Simulation summary

monoclinic AlAs₈Ga₄In₃ in Pm, -2% biaxial strain in the (001) plane by PBE => calculated band gap 0.00 eV
tetragonal As₂BaCoFe in I4̄m2, -1.2% biaxial strain in the (100) plane by PBE => calculated band gap 0.00 eV
orthorhombic Ga₂InP₃ in Imm2, at 2 GPa by HSE06@PBE => calculated band gap 2.13 eV
In3AlP4 in Cm, -2.4% uniaxial strain along [001], other dimensions held by HSE06@PBE => calculated band gap 1.89 eV; vs measured: In3AlP4 (alloy, P63mc): band gap = 2.05 eV (nanostructure, 300 K, cathodoluminescence)
HfTiSe4, sheet by PBEsol => calculated band gap 0.00 eV
monoclinic O₂SnZn in C2/m by B3LYP => calculated band gap 1.83 eV
Ga3Al2P4As in Cm, +3% uniaxial strain along [001], other dimensions held by HSE06@PBE => calculated band gap 2.05 eV
rhombohedral manganese sulfide (MnS) in R3̄m, -3.6% biaxial strain in the (0001) plane by LDA => calculated band gap 0.16 eV
WTiO4 in Cmmm, +4.5% uniaxial strain along [100] by PBE => calculated band gap 0.00 eV
lead selenide (PbSe), nanosheet, +1% uniaxial strain in its plane, at right angles to a shortest lattice vector, other dimensions held by HSE06 => calculated band gap 1.66 eV
hexagonal ordered Ge₁.₅Si₁.₅N₄ in P6̄ by PBE0@PBE => calculated band gap 5.51 eV
In2AlAs3 in P3m1 by PBE0 => calculated band gap 1.37 eV